Calculated properties

compound  symmetry  system  theory  remark  volume [Å³/atom]  experimental value
MgCd2Zn2O5  Cm  -  BEEF-vdW  -  14.2  -
monoclinic Cs3 F6 Rh1  #12  +2% uniaxial strain along [010]  PBEsol  -  21.0  -
orthorhombic Ge1 Mo1 Ti1  #62  at 5 GPa  OFR2  -  15.2  -
rhombohedral Ge1 Pb4 Se3 Te2  #166  -  r2SCAN  -  30.0  -
C7H4I2O  P21  -  HSE06+D3  -  15.5  -
tetragonal Al1 Co2 Cu1  #123  -  EAM (force field)  -  12.6  -
hexagonal molybdenum mononitride (MoN)  #194  +0.8% uniaxial strain along [1-100]  r2SCAN  -  10.0  unstrained MoN (P63mc): volume 10.01 Å³/atom (diffraction)
trigonal F6 Mn1 Na2  #162  spins alternating (11-20) planes  r2SCAN+rVV10  -  12.0  -
orthorhombic P2 Sc1 Zr1  #74  -  MACE-MPA-0 (machine-learned potential)  -  18.3  -
CuAu-ordered silver indium diselenide  #115  -  PET-OMat-S (machine-learned potential)  -  28.9  AgInSe2 (I-42d): volume 27.00 Å³/atom (diffraction)
monoclinic Ba1 O3 Sn2  #15  -  r2SCAN  -  20.9  -
rhombohedral Ba1 Cd2 Sr1  #160  -  PBEsol  -  39.9  -
Hf8NiCo3  P4/mmm  +2.25% biaxial strain in the (001) plane  PET-OMat-S (machine-learned potential)  -  18.1  -
rhombohedral Bi4 Se3 Te3  #166  -  rev-vdW-DF2  -  31.7  -
monoclinic Al3 As1 In1 P2 Sb1  #8  +1% biaxial strain in the (100) plane  PET-MAD-S 1.6+D3(BJ) (machine-learned potential)  -  24.4  -
BeHgZn2S4  R3m  -  PBEsol  -  19.3  -
rhombohedral Au1 Cu1 Sn6  #148  -  PBEsol  -  23.9  -
orthorhombic Co1 Fe1  #67  -  MEAM (force field)  -  11.4  Co1 Fe1 (Pm-3m): volume 11.66 Å³/atom (diffraction)
cubic Br6 Ga1 Sc1  #225  -  PBEsol  -  34.0  -
orthorhombic copper cadmium germanium sulfide  -  -0.8% uniaxial strain along [001]  r2SCAN  -  19.7  unstrained Cu2CdGeS4 (Pmn21): volume 19.85 Å³/atom (diffraction)
Ti5Au  C2/m  -  PET-MAD-S 1.6 (machine-learned potential)  doubtful: it relaxed to a cell whose proportions differ from the given one's by over 8%  17.0  -
MnMoP2  P63/mmc  -  PET-OMat-S (machine-learned potential)  -  13.5  -
Pb5CdSn2S8  Cm  -  PET-OMat-S (machine-learned potential)  -  25.9  -
NbWCo6  P-3m1  -  PBEsol  -  11.3  -